Computed values

- HfO3Zn (space group R3c, rhombohedral): GGA-PBE me* 0.40 m_0
- zincblende gallium bismuthide, -3% biaxial strain in the (110) plane: PBEsol+SOC computed band gap 0.00 eV
- chalcopyrite cadmium tin phosphide, on the lattice of CdSnAs2: PBE+SOC computed band gap 0.00 eV; vs experiment: unstrained CdSnP2 (I-42d): band gap 1.17 eV
- NdFeO3 (neodymium orthoferrite) (space group Pm-3m, cubic), at 5 GPa: GGA-PBE (remark: not the ground state) magnetic moment per atom 0.63 Bohr magnetons per atom
- CoNi2Sn (space group Fm-3m, cubic): rSCAN D(E) averaged from about 0.2 eV below to about 0.2 eV above EF 1.485 states/eV per atom, mean Fermi speed 1.950 10⁵ m/s, spin polarization near EF -69.32 %, max. atomic spin moment ms 1.788 μB
- SnGeC6 (space group P-42m): DFT-LDA me* 0.53 m_0
- L12 AuPd3 (space group Pm-3m, cubic), -2% biaxial strain in the (110) plane: RPBE D(E) averaged from about 0.2 eV below to about 0.2 eV above EF 1.267 states/eV per atom
- AsLi6O8P (space group P23, cubic): vdW-DF V/N 10.7 Å³ per atom
- ordered Ge0.25Si0.75O2 (space group C2/m, monoclinic), +1% biaxial strain in the (100) plane: rigid-ion Morse (force field) E_strain 3.149 meV/atom, mean in-plane stress σ∥ (positive = tensile) 5.798 GPa
- MoSSe7W3 (space group P3m1, trigonal): GFN1-xTB (tight binding) V/N 18.7 Å³ per atom
- CoFe5Ni4 (space group P2/m, monoclinic), -0.5% biaxial strain in the (001) plane: GGA-PBEsol magnetic moment per atom 1.61 Bohr magnetons per atom
- FeNbO6Pb2 (space group Pmm2, orthorhombic), spins alternating (100) planes: GGA-PBEsol V/N 13.1 Å³ per atom
- Mo4SSe3Te4 (space group P3m1, trigonal), -1.6% biaxial strain in the (0001) plane: DFT-LDA V/N 21.3 Å³ per atom
- HfWSiC (space group Pmmm): PET-OMAD-S (machine-learned potential) V/N 14.1 Å³ per atom
- N3Ta2Zr (space group P-3m1, trigonal): GGA-PBEsol D(E) averaged from about 0.2 eV below to about 0.2 eV above EF 0.362 states/eV per atom
- PbTi2NbO6 (space group P4/mmm): MACE-MPA-0 (machine-learned potential) formation energy from the elements -2.17 eV/atom